First-principles data

| Compound | Symmetry | Functional | Average volume per atom [Å³/atom] | lab value |
|---|---|---|---|---|
| Rb3CePu3S8 | R-3m | r2SCAN+rVV10 | 29.9 | - |
| Ca3HfZr2N6 | C2/m | r²SCAN | 13.2 | - |
| Au12 Cu6 Mn1 | No. 148 | r²SCAN | 15.7 | - |
| Al6 Au1 Eu1 | No. 123 | r²SCAN | 19.9 | - |
| Al9 Pt3 Sr2 | No. 63 | r²SCAN | 17.7 | - |
| B2 Cl8 Cs1 Li1 | No. 148 | r2SCAN+rVV10 | 23.2 | - |
| In3 La2 Zn1 | No. 69 | r²SCAN | 27.3 | - |
| Al1 Fe4 V3 | No. 47 | r²SCAN | 12.5 | - |
| H3 K1 Na2 | No. 164 | r²SCAN | 16.5 | - |
| Al2 Pt4 Y1 Zn1 | No. 166 | r²SCAN | 16.8 | - |
| Au2 Br8 Ca1 | No. 97 | r2SCAN+rVV10 | 29.6 | - |
| B2 Ba2 Cu1 O6 | No. 12 | r2SCAN+U | 13.6 | B2 Ba2 Cu1 O6 (Pnma): volume = 14.30 Å³/atom (diffraction) |